| compound | symmetry | system | functional | remark | result | measured |
|---|---|---|---|---|---|---|
| AuLi3H4O4 | Cm, no. 8 | freestanding sheet, 2-layer-thick film | PBE0@PBE | doubtful | ionization potential 4.9 eV | - |
| Ga | Cmce, no. 64 | (001) slab, 4.6 Å thick film | PBE | - | theoretical band gap 0.0 eV | bulk Ga (Cmce): band gap 0 eV (a metal, no gap) |
| ordered CdTe0.5Se0.5 | R3m, no. 160 | - | PBEsol | - | lattice constant a 4.450 Å; lattice constant c 21.80 Å; density 5.747 g/cm³; mean distance to the nearest neighbour 2.681 Å; mean distance from Te to its 4 nearest neighbours 2.783 Å | - |
| W2Ta3C5 | Immm, no. 71 | - | PBE | - | density of states within about 0.4 eV of the Fermi level 0.398 states/eV per atom; shear modulus (Hill average) 200.9 GPa; Young's modulus (Hill average) 503.6 GPa; highest zone-centre vibration of the computed cell 674.5 cm⁻¹ | - |
| MnPTe3 | - | Ge at the P position (GeP) in a sheet, substituted fraction x = 1/6 | PBE | - | work function 4.5 eV | - |
| Hf3SeS5 | - | freestanding sheet | PBEsol | - | electron affinity 5.2 eV | - |
| anatase HfO2 | - | (110) slab, 7.1 Å thick film | LDA | - | theoretical smallest direct gap 3.243 eV | bulk HfO2 (monoclinic, P21/c): smallest direct gap 5.61 eV (powder, 300 K, diffuse reflectance) |
| wurtzite ZnO | P63mc, no. 186 | (10-10) slab, 14.2 Å thick film | r2SCANh+D4 | - | electron affinity 4.5 eV | electron affinity 4.6 eV (single crystal, (10-10) face, sputtered and annealed, extrapolated to time zero after annealing, ARUPS) |
| zinc-blende ZnSe | F-43m | neutral Zn vacancy, 32-atom cell, Zn-rich | PET-OMat-S+D3(BJ) (machine-learned potential) | - | formation energy 3.1 eV | - |
| marcasite-type FeSe2 | - | (100) slab, 11.8 Å thick film | SCAN | doubtful: it includes the strain energy of another functional's geometry | surface energy 1.8 J/m² | - |
| ordered Sn0.5Ge1.5Pb | I-4m2, no. 119 | (100) slab, 6.7 Å thick film | PBE | - | mean distance to the nearest neighbour 2.772 Å; distance between the film's outermost nuclei 5.305 Å; shortest distance between two atoms 2.704 Å | - |
| GaLiGe | P63mc, no. 186 | - | PBEsol | doubtful | density of states within about 0.2 eV of the Fermi level 0.082 states/eV per atom | - |
| ordered Mg0.5Zn0.5O | P4/mmm, no. 123 | - | PBEsol | - | shear modulus (Hill average) 92.74 GPa; Young's modulus (Hill average) 234.4 GPa; energy of mixing from MgO and ZnO in the Fm-3m structure -2.157 meV/atom; Poisson's ratio (Hill average) 0.264; longitudinal speed of sound in a polycrystal 7.489 km/s; transverse speed of sound in a polycrystal 4.241 km/s | - |
| GeFe2O4 | Fd-3m | - | PBEsol | - | density of states within about 0.4 eV of the Fermi level 0.459 states/eV per atom; spin polarisation near the Fermi level -98.92 %; largest spin moment on one atom 3.560 μB | ordered moment 4.05 μB (for Fe, 1.8 K, neutron powder diffraction) |
| NiPt2Fe | C2/m, no. 12 | - | PBE | - | density of states within about 0.4 eV of the Fermi level 0.933 states/eV per atom; spin polarisation near the Fermi level -47.78 %; largest spin moment on one atom 3.176 μB | - |
| Ni3Ru | Pmmn, no. 59 | - | SevenNet-l3i5 (machine-learned potential) | - | formation energy 0.1 eV per atom | - |
| FeLiP | P4/nmm, no. 129 | (100) slab, 3.7 Å thick film | PBE | doubtful | mean distance to the nearest neighbour 2.279 Å; distance between the film's outermost nuclei 1.872 Å; shortest distance between two atoms 2.144 Å | - |
| InGaTe2 | Pm | Cd substituting for In (site 1 of 3), 16.7% Cd | PBE+D3(BJ) | - | density of states within about 0.4 eV of the Fermi level 0.392 states/eV per atom | - |
| Fe2P | P-62m, no. 189 | - | r²SCAN | - | largest spin moment on one atom 2.430 μB | ordered moment 2.2 μB (for Fe, the largest, at the site with five P neighbours, by neutron diffraction) |
| ZnAlInSe4 | I-4 | - | r²SCAN | - | elastic Debye temperature 243.1 K | - |
| OsNaBa2O6 | Fm-3m, no. 225 | neutral missing Ba atom (VBa), 30-atom supercell | HSE06 | - | net spin moment of the cell 0.932 μB; largest spin moment on one atom 0.306 μB | - |
| willemite-II Si3N4 | I-43d, no. 220 | O at the N position (ON), O doping level: 6.25% | PBEsol | doubtful | net spin moment of the cell 0.282 μB; largest spin moment on one atom 0.011 μB | - |
| HfSnO3 | R-3, no. 148 | freestanding sheet, 2-layer-thick film | HSE06@PBE | - | theoretical band gap 3.3 eV | - |
| GaAlTeSe | - | freestanding sheet | vdW-DF2 | doubtful | ionization potential 5.1 eV | - |
| ZnSnTe2 | R3m, no. 160 | - | MACE-MPA-0+D3(BJ) (machine-learned potential) | - | lowest optical phonon at the zone centre (negative if imaginary) 31.51 cm⁻¹ | - |
| Hf2P3I3 | Pm, no. 6 | freestanding sheet, 3-layer-thick film | PBE+D3(BJ) | doubtful | work function 4.2 eV | - |
| ordered Hf0.5Zr0.5O2 | Pmmn, no. 59 | (010) slab, 3.6 Å thick film | PBE0@PBE | - | ionization potential 7.6 eV | - |
| GeSb2Se2Te2 | R3m, no. 160 | - | rVV10 | - | lattice constant a 4.226 Å; lattice constant c 40.62 Å | - |
| β-TaNO | P21/c | Si substituting for N, 1 in 8 | PBE | - | lattice constant a 5.165 Å; lattice constant b 5.104 Å; lattice constant c 5.236 Å; mean distance from the doped site to its 4 nearest neighbours 1.951 Å; change in volume per atom 2.969 % | - |
| Al5InSb6 | P31m | (10-10) surface, 6.5 Å film | HSE06 | - | electron affinity 4.4 eV | - |
| ScCoTe | F-43m | (110) surface, 4.2 Å film | PET-OMat-S (machine-learned potential) | - | surface energy 1.0 J/m² | - |
| Al3Cu3Ru4 | C2/m, no. 12 | - | PET-OMat-S (machine-learned potential) | - | lowest optical phonon at the zone centre (negative if imaginary) 39.95 cm⁻¹ | - |